DFT results

[DFT-PBEsol] hcp Pd, [1-100]–[0001] shear strain: +4.5% (remark: without LO-TO splitting): ω_max(Γ) = 226 1/cm
[DFT-PBE] AlBN2 in P3m1, biaxial ε∥ = -2.4%, (0001) plane: ε(0) = 9.8
[DFT-PBEsol] Ta3N5 in Imm2, +3% biaxial strain in the (001) plane: hole effective mass (harmonic mean over directions) = 1.160 mₑ, strain energy Es = 32.35 meV per atom, average in-plane stress (tensile positive) = 14.33 GPa
[PBE+D3(BJ)] TiPt3Se4Te4 in P3m1: lattice constant a = 3.836 Å, unit-cell parameter c = 20.96 Å, crystal density = 9.072 g/cm^3, average nearest-neighbor distance ⟨dNN⟩ = 2.622 Å
[DFT-r2SCAN] Pb2GeSi in C222, lattice parameters set to Sn2GeSi values: density of states N(E) averaged over approximately EF ± 0.2 eV = 0.405 states/eV per atom, average band velocity magnitude at EF = 11.70 10⁵ m/s
[DFT-PBEsol] B20 CoSi in P213, uniaxially strained by -1% along [001]: strain energy Es = 1.137 meV per atom, σ (uniaxial, tension positive) = -3.293 GPa
[DFT-PBEsol] CdZnSi2O6 in R3: lattice constant a = 4.848 Å, unit-cell parameter c = 14.43 Å, crystal density = 5.598 g/cm^3, average nearest-neighbor distance ⟨dNN⟩ = 1.846 Å
[PBE+U] CsK2Mn2F7 in I4/mmm: volume = 17.2 Å^3/atom
[PET-MAD-S 1.6 (machine-learned potential)] titanium palladium platinum germanide (Ti4PdPt3Ge4) in P-43m (remark: without LO-TO splitting): ω_max(Γ) = 284 1/cm
[HSE06@PBE] TlGaSeTe, two-dimensional structure (remark: doubtful): VBM depth below vacuum = 5.52 eV
[PET-OMAD-S (machine-learned potential)] tantalum molybdenum nitride (TaMo3N4) in P2/m, uniaxially strained by +2.25% along [001]: volume = 10.1 Å^3/atom
[SevenNet-0 (machine-learned potential)] HgZnS2 in P3m1: bulk elastic modulus = 53 GPa
[DFT-PBE] Co3Ag3Sn2 in Pmm2, -2% biaxial strain in the (100) plane: maximum first-shell Sn–neighbour separation r_max = 3.006 Å, lattice strain Δd/d0 of the (100) planes = 1.958 %
[DFT-PBEsol] scandium aluminum nitride (ScAl3N4) in Pm: volume = 11.4 Å^3/atom
[r2SCAN+rVV10] gallium aluminum antimonide (GaAlSb2) in Cm: hole effective mass (harmonic mean over directions) = 0.173 mₑ
[DFT-PBEsol] stannite-type Cu2CoSiS4, biaxial ε∥ = +1.6%, (001) plane: volume = 17.0 Å^3/atom; vs experiment: unstrained Cu2CoSiS4 (I-42m): volume 17.87 Å³/atom (diffraction)
[PBEsol+D3] calcium cadmium arsenide (CaCd2As2) in P-3m1: volume = 22.9 Å^3/atom; vs experiment: volume 23.99 Å³/atom (diffraction)
[DFT-PBEsol] TaMo2CN2 in Cm, -0.8% biaxial strain in the (100) plane: maximum first-shell C–neighbour separation r_max = 2.205 Å, lattice strain Δd/d0 of the (100) planes = 0.451 %
[PET-OMat-S (machine-learned potential)] Fe2CoCu intermetallic in P4/mmm: volume = 11.5 Å^3/atom
[DFT-PBE] strontium ruthenium zinc oxide (Sr6Ru2ZnO12) in C2/m, biaxial ε∥ = +0.75%, (001) plane: maximum first-shell Zn–neighbour separation r_max = 2.100 Å, lattice strain Δd/d0 of the (001) planes = -0.606 %
[GW (G₀W₀@LDA)] cubic BaTiO3 in Pm-3m, +1.5% biaxial strain in the (001) plane: calculated lowest direct bandgap = 3.172 eV; vs experiment: unstrained BaTiO3 (Pm-3m): band gap 3.41 eV (thermal gap from high-temperature equilibrium conductivity (above 600 C), conductivity minimum vs PO2)
[Stillinger-Weber (force field)] CdHgSeTe in P3m1: volume = 30.9 Å^3/atom
[CHGNet 0.3.0 (machine-learned potential)] Li2ZrF6 in P-31m, +0.5% biaxial strain in the (0001) plane: volume = 11.7 Å^3/atom; vs experiment: unstrained Li2ZrF6 (P-31m): volume 11.09 Å³/atom (diffraction)
[rSCAN] TiSi in Cmmm, +2% uniaxial strain along [100], other dimensions held: density of states N(E) averaged over approximately EF ± 0.2 eV = 0.522 states/eV per atom
[MACE-MPA-0 (machine-learned potential)] cubic ScPb2TaO6 in Fm-3m: volume = 13.9 Å^3/atom
[DFT-PBEsol] anti-CdCl2-type Cs2O in R-3m, -3.6% biaxial strain parallel to (0001), zero out-of-plane strain: hole effective mass (harmonic mean over directions) = 1.872 mₑ, average in-plane stress (tensile positive) = -1.345 GPa
[PBE+D3] CdBiO2Cl in P21/m, uniaxially strained by +1% along [001] (remark: doubtful): hole effective mass (harmonic mean over directions) = 1.516 mₑ
[PET-OMat-S (machine-learned potential)] As4SSe5, two-dimensional structure: ΔEf = -0.10 eV per atom
[r2SCAN+rVV10] hafnium tantalum titanium silicide (HfTa2TiSi4) in Pmmm, at 10 GPa: density of states N(E) averaged over approximately EF ± 0.2 eV = 0.404 states/eV per atom
[PBE+D3(BJ)] Mo2PS2 in R-3m: density of states N(E) averaged over approximately EF ± 0.2 eV = 0.642 states/eV per atom
[rigid-ion Morse (force field)] barium strontium titanium oxide (BaSrTi2O6) in Pm (remark: doubtful): volume = 12.5 Å^3/atom
[PET-OMat-S (machine-learned potential)] BaMg2Pb2 in P4/nmm: volume = 31.4 Å^3/atom; vs experiment: volume 30.27 Å³/atom (diffraction)